Simulation summary

copper tin antimonide CuSnSb (space group P3m1, trigonal), (11-20) facet, film 4.0 angstroms in thickness | HSE06 | calculated bandgap energy 0.0 eV
HgZn₄S₃Se₂ (space group Imm2, orthorhombic) | HISS+SOC | calculated bandgap energy 2.4 eV
niobium platinum silicide NbPtSi (space group Pnma, orthorhombic), (1 1 0) facet, film 6.6 angstroms in thickness | HSE06 | calculated bandgap energy 0.0 eV
magnesium molybdenum nitride MgMoN₂ (space group P6₃/mmc, hexagonal), (11-20) facet, film 7.2 angstroms in thickness | MS1 | calculated bandgap energy 0.3 eV
lead bismuth sulfide Pb₂Bi₂S₅ (space group P-3m1, trigonal), 2D sheet, 1L | HSE12 | calculated bandgap energy 1.6 eV
beryllium zinc telluride BeZnTe₂ (space group I-42d, tetragonal), (1 1 0) facet, film 4.1 angstroms in thickness | HSE06 | calculated bandgap energy 3.5 eV
cobalt vanadium selenide CoV₂Se₄ (space group C2/m, monoclinic) | PBEsol+DMFT | calculated bandgap energy 0.0 eV
niobium tungsten molybdenum carbide NbWMo₂C₂ (space group P2₁, monoclinic), (0 0 1) facet, film 6.1 angstroms in thickness | HSE06 | calculated bandgap energy 0.0 eV
Y4P3Bi (space group Pm-3m) | HSE06 | calculated bandgap energy 0.0 eV
Ta-W-Mo compound Ta₃WMo₂ (space group P4/mmm, tetragonal) | PBEsol | calculated bandgap energy 0.0 eV
Y-Hf-Ni-Al compound YHfNi₂Al₄ (space group Amm2, orthorhombic), (0 1 0) facet, film 6.1 angstroms in thickness | r2SCAN | calculated bandgap energy 0.0 eV
aluminum antimonide (AlSb) (space group P4₂/mnm, tetragonal) | LDA | calculated bandgap energy 0.7 eV; vs observed: AlSb (cubic, F-43m): band gap = 1.62 eV (298 K)
LiO (space group P-6m2) | r2SCAN50 | calculated bandgap energy 8.4 eV; vs observed: LiO (P63/mmc): optical gap = 3.0 eV (powder, 295 K, UV/Vis diffuse reflectance)
niobium cobalt silicide Nb₂CoSi₂ (space group C2/m, monoclinic), (0 1 0) facet, film 5.5 angstroms in thickness | PBEsol | calculated bandgap energy 0.0 eV
Ni-Cu compound NiCu₂ (space group P-3m1, trigonal), (10-11) facet, film 10.2 angstroms in thickness | HSE06 | calculated bandgap energy 0.0 eV
SnAs, (100) film, about 8 Å thick, with In for the outermost Sn | PBEsol | calculated bandgap energy 0.0 eV
Y-Rh-Ga compound YRh₂Ga₂ (space group P4/nmm, tetragonal), (1 0 0) facet, film 4.2 angstroms in thickness | r2SCAN+SOC | calculated bandgap energy 0.0 eV
Ti2Co2NiSi4 (space group P-3m1) | HISS | calculated bandgap energy 0.0 eV
LaYSbO₄I (space group I4/mmm, tetragonal) | HSE06 | calculated bandgap energy 2.7 eV
In₂Sb₂Se₃Te₃ (space group P1, triclinic) | HSE06+D3(BJ) | calculated bandgap energy 0.0 eV
rubidium lithium indium chloride RbLi₂InCl₆ (space group R-3, rhombohedral) | r2SCAN+rVV10 | calculated bandgap energy 4.6 eV
Ta-V-Mo compound Ta₅VMo₄ (space group P4/mmm, tetragonal), (1 0 1) facet, film 9.4 angstroms in thickness | HSE06 | calculated bandgap energy 0.0 eV
γ-palladium(II) chloride | r2SCAN+rVV10 | calculated bandgap energy 0.8 eV
Ag-Sn compound Ag₈Sn (space group I4/mmm, tetragonal) | optB88-vdW | calculated bandgap energy 0.0 eV